Q: What does PBEsol0 give for Al$_2$AsSb (#115)?
A: The calculated E$_g$^dir is 2.003 eV.

Q: What does PBEsol+D3(BJ) give for GaIn$_3$S$_6$ (#146) (biaxially strained by -3% in the (0001) plane)?
A: The orientationally averaged effective hole mass (harmonic average) is 0.572 m0.

Q: What does DFT-PBEsol give for Al$_4$GaInP$_6$ (#21) (uniaxial strain ε = +1.5% along [010])?
A: The orientationally averaged effective hole mass (harmonic average) is 0.290 m0, the total energy per atom referenced to zero strain is 1.151 meV per atom and the longitudinal stress in uniaxial tension (+) or compression (−) is 1.205 GPa.

Q: What does DFT-PBE give for vanadium dioxide (VO$_2$) (#141)?
A: The magnetic moment per atom is 0.33 Bohr magnetons per atom.

Q: What does HSE06@PBE give for a two-dimensional crystal of NbReS$_4$ (in-plane ε$_{xx}$ = ε$_{yy}$ = +1.6%)?
A: The ionization potential is 5.84 eV.

Task: estimate the DFT-PBEsol result for Ta2O5 (Cmmm) (started as Cmmm) (remark: without LO-TO splitting).
Answer: maximum zone-center phonon frequency (no LO-TO splitting) 855 cm^-1

Q: What does vdW-DF-cx give for HgLu (#221) (in the unit cell of LuAu)?
A: The mean density of states in a window of roughly ±0.2 eV centred on E$_F$ is 0.744 states/eV per atom, the average v$_F$ is 4.723 10⁵ m/s, the polycrystalline shear modulus in the Voigt-Reuss-Hill approximation is 44.13 GPa, the Young's modulus (Voigt–Reuss–Hill average) is 119.3 GPa, the single-crystal elastic constant C11 is 162.1 GPa and the single-crystal elastic constant C12 is 120.1 GPa.

Q: What does DFT-PBEsol give for InAl3P2As2 (Pmm2) (+3% biaxial strain in the (010) plane, other dimensions held) (remark: without LO-TO splitting)?
A: The maximum zone-center phonon frequency (no LO-TO splitting) is 403 cm^-1.

Q: What does PBE+D3 give for Au4Si3 (R-3m) (remark: doubtful: it relaxed to a cell whose proportions differ from the given one's by over 8%)?
A: The volume is 18.2 A^3/atom.

Q: What does DFT-PBEsol give for Ba$_{10}$Br$_4$ClN$_5$ (#166)?
A: The a-axis length is 4.085 Å, the unit-cell parameter c is 116.7 Å, the crystal density is 5.311 g/cc and the avg. NN distance r$_{NN}$ is 2.928 Å.

Q: What does hybrid DFT (HSE06) give for a two-dimensional crystal of arsenic (As) (in-plane uniaxial ε = +2%, ⊥ shortest lattice translation)?
A: The calculated E$_g$^dir is 0.928 eV.

Q: What does DFT-PBE give for AgCrSe2 (R3m) (-0.5% biaxial strain in the (0001) plane)?
A: The magnetic moment per atom is 0.75 Bohr magnetons per atom.
Experiment gives unstrained AgCrSe2 (hexagonal delafossite-type, polar R3m) a saturation moment per atom of 0.7 μB (single crystal, in a saturating field, pulsed-field magnetization).

Q: What does PW91+SOC give for a two-dimensional crystal of SSnTe (in the unit cell of MoSTe) (remark: doubtful)?
A: The WF is 5.54 eV.

Q: What does DFT-PBE give for Na6AsBi (P-6m2)?
A: The incompressibility is 20 GPa.

Q: What does GFN1-xTB (tight binding) give for InAl2P3 (Pmm2)?
A: The volume is 23.0 A^3/atom.

Q: What does rigid-ion Morse (force field) give for Ba$_2$O$_6$TiZr (#123) (uniaxial strain ε = +2.4% along [100])?
A: The volume is 13.9 A^3/atom.